DFT results

| Formula | Space group | System | Functional | Remark | Result | experimental value |
|---|---|---|---|---|---|---|
| Ti2Nb5 | C2/m, #12 | +1% (001) biaxial strain | PBE | - | density of states within about 0.2 eV of the Fermi level 1.603 states/eV per atom; energy relative to the unstrained cell 2.040 meV/atom; mean in-plane stress, positive in tension 1.814 GPa | - |
| WTiO4 | Cmmm, #65 | - | PBE+U | - | volume 11.3 Å³ per atom | - |
| AsGaSe2Te | R3m, #160 | - | PBE+D3(BJ) | - | volume 23.6 Å³ per atom | - |
| stishovite (silicon dioxide) | P4_2/mnm, #136 | +1.5% strain applied along the [110] axis | r2SCAN | - | computed smallest direct gap 5.914 eV | unstrained SiO2 (P42/mnm): optical gap 8.75 eV (single crystal, 290 K, optical absorption threshold) |
| Sc4GaN5 | R-3m | on the lattice of Sc4InN5 | PBEsol | - | computed band gap 0.35 eV | - |
| CuCoAl | Pmmm | on the lattice of CuRhAl | r2SCAN | - | density of states within about 0.2 eV of the Fermi level 0.502 states/eV per atom; mean Fermi velocity 4.692 10⁵ m/s; spin polarisation near the Fermi level -22.77 %; largest spin moment on one atom 0.698 μB | - |
| Ga2PAs | C2, #5 | - | PBE+rVV10L | doubtful: it includes the strain energy of another functional's geometry | formation energy -0.35 eV per atom | - |
| cubic perovskite caesium niobate | - | - | HSEsol | - | computed smallest direct gap 2.237 eV | - |
| SnBrI | - | sheet | PBE | without LO-TO splitting | highest zone-center phonon frequency 149 cm⁻¹ | - |
| K2Au2I3F3 | Fmm2 | - | PBE | doubtful | mean electron effective mass 0.94 electron masses | - |
| CoCuAl2 | P4/mmm, #123 | - | LDA (VWN) | - | net magnetic moment 0.00 μB per atom | - |
| Ti5C2N3 | I4/mmm, #139 | - | PBEsol | - | computed band gap 0.00 eV | - |
| rhombohedral BTO | R3m, #160 | +1% strain applied along the [0001] axis | GW (G0W0@LDA) | - | computed smallest direct gap 4.899 eV | unstrained BaTiO3 (P4mm): smallest direct gap 3.05 eV (298 K, optical absorption) |
| Hf2Ag | Cmcm | - | PBEsol | - | density of states within about 0.4 eV of the Fermi level 1.034 states/eV per atom | - |
| In4PAsSb2 | Aem2, #39 | - | PBE+D3 | doubtful: it includes the strain energy of another functional's geometry | energy relative to the I-4 order 1.232 meV/atom | - |
| diamond-cubic germanium | Fd-3m, #227 | - | PET-MAD-S 1.6 (machine-learned potential) | - | volume 23.0 Å³ per atom | volume 22.64 Å³/atom (298 K, diffraction) |
| GdRuNiSi2 | I-4m2, #119 | +1.5% strain applied along the [001] axis | PBE | - | net magnetic moment 1.42 μB per atom | - |
| GaGe | P63mc | on the lattice of SnGe | PBEsol | doubtful | mean Fermi velocity 4.359 10⁵ m/s | - |
| PdIn2Zn | Pmm2, #25 | - | revPBE | - | density of states within about 0.2 eV of the Fermi level 0.339 states/eV per atom; mean Fermi velocity 8.470 10⁵ m/s | - |
| Tl4As3 | R-3m | on the lattice of Sn4As3 | PBEsol | doubtful | density of states within about 0.2 eV of the Fermi level 0.533 states/eV per atom | - |
| TiSi3O8 | P3m1, #156 | +2.4% strain applied along the [1-100] axis | HSE06 | - | computed smallest direct gap 6.157 eV | - |
| SnNbS2Se2 | P3m1 | at 8 GPa | PBE+D3(BJ) | - | change in volume -11.07 % | - |
| Ag5As | R32, #155 | +1.6% (0001) biaxial strain | AM05 | - | computed band gap 0.00 eV | - |
| Sn2Te3S | Cm, #8 | -1.5% (010) biaxial strain | rev-vdW-DF2 | - | density of states within about 0.4 eV of the Fermi level 0.536 states/eV per atom; energy relative to the unstrained cell 2.122 meV/atom; mean in-plane stress, positive in tension -0.665 GPa | - |
| Se5S | C2, #5 | - | PBE+D3(BJ) | - | hole mass (harmonic mean over directions) 0.262 m_e | - |
| MoCoAl2 | P4/mmm, #123 | - | PBEsol | - | formation energy -0.33 eV per atom | - |
| TiSiO4 | P2 | +2.4% biaxial strain in the (001) plane | r2SCANh | - | computed smallest direct gap 5.038 eV | - |
| InGaAlP3 | Pmm2, #25 | - | HSE06 | - | computed smallest direct gap 2.055 eV | - |
| Hf2TiGeO8 | P2, #3 | +1.5% strain applied along the [001] axis | GLLB-SC | doubtful | hole mass (harmonic mean over directions) 3.581 m_e | - |
| In | P63/mmc | - | r2SCAN | - | volume 26.3 Å³ per atom | In (I4/mmm): volume 26.14 Å³/atom (diffraction) |
| WMoS3Te | Imm2, #44 | -2.25% (010) biaxial strain | PBE+D3(BJ) | - | energy relative to the unstrained cell 15.94 meV/atom; mean in-plane stress, positive in tension -5.947 GPa | - |
| La2FeAlO6 | P4/mmm, #123 | at 10 GPa | vdW-DF-cx | doubtful | largest spin moment on one atom 2.128 μB | - |